First-principles data

GGA-PBEsol run on Ti2Ta2Ru5Ni (P4mm) finished: volume = 14 Å³/atom
PET-OMat-S (machine-learned potential) run on monoclinic Co4 Cu2 Ni1 Ru1 (P2/m) finished: volume = 12 Å³/atom
GGA-PBEsol run on orthorhombic C1 N3 Ti4 (Pmmm), biaxially strained by +4.5% in the (001) plane finished: volume = 10 Å³/atom
r²SCAN run on CsCl-type CoSi (Pm-3m) finished: volume = 11 Å³/atom
GGA-PBEsol run on tetragonal Ce1 Mo1 Si1 (P4/nmm) finished: volume = 19 Å³/atom
MACE-MPA-0 (machine-learned potential) run on AlNbO4 (P21/c), at 3 GPa finished: volume = 10 Å³/atom
DFT-LDA run on hexagonal C1 Ti1 (P63mc) finished: volume = 11 Å³/atom [experimental value: C1 Ti1 (Fm-3m): volume 10.13 Å³/atom (diffraction)]
GGA-PBEsol run on monoclinic O5 Sn1 W1 (Pm) finished: volume = 14 Å³/atom
LAK run on rhombohedral Li2 Nb1 O6 Ta1 (R3), biaxially strained by +0.8% in the (0001) plane finished: volume = 11 Å³/atom
rev-vdW-DF2 run on rhombohedral Rb1 Se6 Te2 (R-3m), pressure: 1 GPa finished: volume = 34 Å³/atom
GGA-PBEsol run on orthorhombic Co1 O4 Si1 Zn1 (Imma), biaxially strained by -1% in the (100) plane finished: volume = 10 Å³/atom
CHGNet 0.3.0 (machine-learned potential) run on orthorhombic Cd1 Hg1 Te3 Zn1 (Imm2), biaxially strained by +3% in the (001) plane finished: volume = 34 Å³/atom